First-principles data

Zn3CdO4 [P3m1], neutral cadmium antisite on the zinc site (Cd_Zn) (site 2 of 3), 32-atom supercell
functional: HSE06@PBE
theoretical widest band gap in the vicinity of the Fermi level: 1.665 eV
theoretical ε(lowest unoccupied) − ε(highest occupied): 1.665 eV
experimental value: Zn3CdO4 (alloy, P63mc): band gap = 2.46 eV (film, near-band-edge luminescence)

Al2GaP3 [I-4m2]
functional: GGA-PBEsol
static dielectric constant κ: 11.2

PdPtFe6 [P4/mmm]
functional: GGA-PBEsol
unit-cell edge length a: 5.169 Å
lattice parameter c: 3.703 Å

HfTeS2, tellurium-site bismuth (Bi_Te) in a sheet, 25% Bi substitution
functional: GGA-PBEsol
remark: doubtful
electron work function: 4.68 eV

PtGeO3 [Cc]
functional: RPBE
harmonic mean of the directional hole effective masses: 1.857 m₀

Bi2O2Se [I4/mmm]
functional: PET-OMat-S (machine-learned potential)
average volume per atom: 19.1 Å³ per atom
experimental value: volume = 18.49 Å³/atom (diffraction)

Ta2ReRu [Fm-3m]
functional: GGA-PBE
heat of formation: -0.36 eV atom⁻¹

wurtzite MgTe, neutral interstitial lithium atom (Li_i), 36-atom supercell
functional: LDA
remark: doubtful
total spin moment ms of the cell: 0.162 μ_B
largest single-site spin moment (m_max): 0.007 μ_B

rutile WO2 [P42/mnm], (001) surface, 5.3 Å film
functional: GGA-PBEsol
mean distance to the closest neighbouring atom: 1.906 Å
film thickness (nucleus to nucleus): 3.897 Å
shortest interatomic distance d_min: 1.887 Å

PtSeTe [P3m1], tellurium-site antimony (Sb_Te), 11.1% Sb substitution
functional: GGA-PBEsol
remark: doubtful
DOS within ~0.4 eV of EF: 0.308 states/eV per atom

Na4H3F [P4/mmm], (110) surface, 11.8 Å film
functional: HSE06@PBE
E_vac − E_CBM: 0.76 eV

In4CdZnO8 [F-43m]
functional: MACE-MPA-0+D3(BJ) (machine-learned potential)
arithmetic mean of the Voigt and Reuss shear moduli: 48.56 GPa
aggregate Young's modulus Y (VRH): 130.3 GPa
Γ-point frequency of the computational cell's topmost phonon branch: 612.9 1/cm
ν_VRH: 0.342
longitudinal acoustic velocity (polycrystalline average): 5.498 km/s
transverse sound velocity vt of the polycrystalline aggregate: 2.697 km/s

TiCoSi [Pnma], (100) surface, 9.2 Å film
functional: MACE-MPA-0 (machine-learned potential)
specific surface energy: 2.80 J/m^2

GeSi3 [R-3m], neutral germanium vacancy (V_Ge), silicon-rich, 32 atoms/cell
functional: r²SCAN
formation energy: 3.54 eV

ZnBe3S2Se2 [R3m]
functional: WC
harmonic mean of the directional hole effective masses: 0.432 m₀

In4SbAsP2 [P-42m]
functional: GFN1-xTB (tight binding)
average volume per atom: 28.7 Å³ per atom